First-principles data

compound	symmetry	case	method	remark	result	measured
LaRu<sub>2</sub>AsP	I4mm, tetragonal	-	HSE	doubtful: it includes the strain energy of another functional's geometry	ΔE<sub>f</sub> -1.11 eV atom⁻¹	-
zirconium molybdate	C2/m, monoclinic	-	rVV10	-	volume 15.2 Å3/atom	ZrMo2O8 (C2/c): volume = 13.00 Å³/atom (diffraction)
RhPtAl<sub>2</sub>	P4/mmm, tetragonal	-	GGA-PBEsol	-	electronic density of states near the Fermi level (within about 0.2 eV) 0.258 states/eV per atom; Fermi velocity averaged over the Fermi surface 8.662 10⁵ m/s; G<sub>VRH</sub> 87.67 GPa; VRH Young's modulus 230.8 GPa; Drude plasma energy ħω_p averaged over directions 6.669 eV; ω<sub>p</sub> (basal plane) 5.091 eV	-
Ga<sub>4</sub>N<sub>3</sub>As	P3m1, trigonal	+1.5% equibiaxial strain in (10-10)	r²SCAN	-	electronic density of states near the Fermi level (within about 0.2 eV) 0.093 states/eV per atom; direction-averaged in-plane stress σ<sub>ip</sub> (positive for tension) 3.686 GPa	-
Rb<sub>2</sub>PdF<sub>3</sub>Br	Amm2, orthorhombic	-	GAM	doubtful	conduction-band effective mass 1.53 mₑ	-
NaLi<sub>2</sub>BiCl<sub>6</sub>	R3, rhombohedral	-	GGA-PBEsol	-	second-order elastic constant C<sub>13</sub> 14.82 GPa; second-order elastic constant C<sub>33</sub> 33.14 GPa; second-order elastic constant C<sub>44</sub> 10.14 GPa; Poisson's ratio (Hill) 0.307; longitudinal wave speed c<sub>L</sub> in a polycrystal 3.337 km s⁻¹; aggregate shear-wave velocity V<sub>S</sub> 1.760 km s⁻¹	-
3R-molybdenum diselenide	-	uniaxial [1-100] strain of +1.5%, laterally clamped	r²SCAN+D3(BJ)	without LO-TO splitting	highest Γ-point phonon frequency 351 cm⁻¹	MoSe2 (bilayer, P63/mmc): highest zone-centre phonon = 354 cm⁻¹ (few layers, 2 layers, 4 K, near-resonant Raman)
IrAsTe	Pmn2<sub>1</sub>, orthorhombic	-1% equibiaxial strain in (100)	r²SCAN	-	min. optical phonon freq. at Γ (imag. as negative) 100.3 cm⁻¹	-
silicon carbide	Imm2, orthorhombic	ε<sub>biax</sub> = +1.6% in the (100) plane, all other strains zero	evGW0@r²SCAN	-	calculated E<sub>g</sub>^dir 2.491 eV	unstrained SiC (cubic, F-43m): smallest direct gap = 6.0 eV (300 K)
Cs<sub>2</sub>K<sub>2</sub>Mg<sub>4</sub>SbAs<sub>3</sub>	I4mm, tetragonal	-	r²SCANh	-	calculated E<sub>g</sub>^dir 1.922 eV	-
lithium niobate-type zinc metagermanate	-	-2% strain applied along the [11-20] axis	r²SCAN	-	calculated E<sub>g</sub>^dir 2.475 eV	-
cubic inverse perovskite Ca<sub>3</sub>GeO	-	-	r²SCAN	without LO-TO splitting	highest Γ-point phonon frequency 347 cm⁻¹	-
silver aluminate	P6<sub>3</sub>/mmc, hexagonal	[11-20]–[0001] shear strain: +1.12%	r²SCAN	-	energy relative to the unstrained structure 0.096 meV atom⁻¹; shearing stress 0.203 GPa	-
Ru2Ni2GeSi	P4mm	-	r²SCAN	-	electronic density of states near the Fermi level (within about 0.2 eV) 0.504 states/eV per atom; spin polarization around the Fermi energy -40.74 %; largest single-site spin moment (m<sub>max</sub>) 1.165 μB; Drude plasma energy ħω_p averaged over directions 3.168 eV; ω<sub>p</sub> (basal plane) 3.246 eV; intraband plasma frequency ω<sub>p</sub> (E ∥ c) 3.007 eV	-
Co4Ni	Immm	-	GGA-PBEsol	-	volume 10.4 Å3/atom	-
Fr<sub>2</sub>CaZnI<sub>6</sub>	P-3m1, trigonal	-	GGA-PBEsol	-	second-order elastic constant C<sub>13</sub> 3.74 GPa; second-order elastic constant C<sub>33</sub> 25.72 GPa; second-order elastic constant C<sub>44</sub> 0.39 GPa; Poisson's ratio (Hill) 0.378	-
Mg<sub>3</sub>STe<sub>2</sub>	Imm2, orthorhombic	-	r²SCAN	-	calculated density 3.366 g cm⁻³; mean nearest-neighbour (NN) spacing 2.576 Å; a-axis length 4.379 Å; b-axis length 13.19 Å; lattice parameter c 6.153 Å; Mg-site bond length averaged over the 4 nearest neighbours 2.687 Å	-
BaAl<sub>2</sub>Sn<sub>3</sub>	P6/mmm, hexagonal	at the lattice parameters of BaGa<sub>2</sub>Sn<sub>3</sub>	GGA-PBEsol	doubtful	electronic density of states near the Fermi level (within about 0.2 eV) 0.488 states/eV per atom	-
BaCu2Al	R-3m	-	GGA-PBEsol	-	ρλ figure of merit for basal-plane transport 10.85 10⁻¹⁶ Ω m²; (ρλ)_c 32.08 10⁻¹⁶ Ω m²	-
ordered Cu<sub>5</sub>Sn<sub>0.5</sub>Ge<sub>0.5</sub>	C2/m, monoclinic	-	r²SCAN	-	volume 12.6 Å3/atom	-
Mg<sub>4</sub>ZrAg	P4/mmm, tetragonal	-	PET-MAD-S 1.6 (machine-learned potential)	-	second-order elastic constant C<sub>44</sub> 58.23 GPa; Poisson's ratio (Hill) 0.292; longitudinal wave speed c<sub>L</sub> in a polycrystal 4.619 km s⁻¹; aggregate shear-wave velocity V<sub>S</sub> 2.505 km s⁻¹; Debye temperature from elastic wave velocities 303.0 K	-
RuAuF<sub>6</sub>	R-3, rhombohedral	-	PBE0	not the ground state	magnetization M 0.38 Bohr magnetons per atom	-
CuAu	P-3m1, trigonal	-	r²SCAN	-	electron-phonon resistivity at 300 K 4.7 μΩ-cm	CuAu (Fm-3m): resistivity = 14 μΩ cm (atomically disordered)
CsRb<sub>2</sub>Au<sub>3</sub>As<sub>2</sub>	R-3m, rhombohedral	-	r²SCAN	-	static ε<sub>r</sub> 11.6	-
Pt<sub>3</sub>Ru<sub>3</sub>GeSi<sub>2</sub>	P-62m, hexagonal	-	PET-OMAD-S (machine-learned potential)	-	G<sub>VRH</sub> 33.82 GPa; VRH Young's modulus 96.92 GPa; second-order elastic constant C<sub>11</sub> 294.6 GPa; second-order elastic constant C<sub>12</sub> 274.4 GPa; second-order elastic constant C<sub>13</sub> 179.1 GPa; second-order elastic constant C<sub>33</sub> 322.1 GPa	-
La<sub>5</sub>Ag	P4/mmm, tetragonal	ε<sub>biax</sub> = +3% in the (110) plane, all other strains zero	GGA-PBEsol	-	min. optical phonon freq. at Γ (imag. as negative) 38.60 cm⁻¹	-
CaMgZn<sub>2</sub>Al	I-4m2, tetragonal	-1.5% equibiaxial strain in (001)	r²SCAN	doubtful	energy relative to the unstrained structure 2.711 meV atom⁻¹	-
BeMgCd<sub>2</sub>Te<sub>4</sub>	P-42m, tetragonal	-	r²SCAN	-	min. optical phonon freq. at Γ (imag. as negative) 39.01 cm⁻¹; ⟨ε<sub>∞</sub>⟩ 6.709; long-wavelength index of refraction (isotropic average) 2.590; signed birefringence (n<sub>ε</sub> − n<sub>ω</sub>) 0.025	-
Pd2AgAl	P4/mmm	-	HSE	-	electronic density of states near the Fermi level (within about 0.2 eV) 0.239 states/eV per atom; Fermi velocity averaged over the Fermi surface 10.29 10⁵ m/s; G<sub>VRH</sub> 49.10 GPa; VRH Young's modulus 131.3 GPa; second-order elastic constant C<sub>11</sub> 193.9 GPa; second-order elastic constant C<sub>12</sub> 98.08 GPa	-
hcp Cd	P63/mmc	-1.5% uniaxial strain along [11-20]	HSE	-	calculated band gap 0.00 eV	unstrained Cd (P63/mmc): band gap = 0 eV (a metal, no gap)
Mn2Sb	P4/nmm	-	WC	not the ground state	electronic density of states near the Fermi level (within about 0.2 eV) 0.982 states/eV per atom; spin polarization around the Fermi energy -0.76 %; largest single-site spin moment (m<sub>max</sub>) 2.799 μB	ordered moment = 3.87 μB (Cu2Sb type, for Mn, site M(II))
Ni<sub>4</sub>Au	R-3m, rhombohedral	4 GPa	r²SCAN	-	magnetization M 0.59 Bohr magnetons per atom	-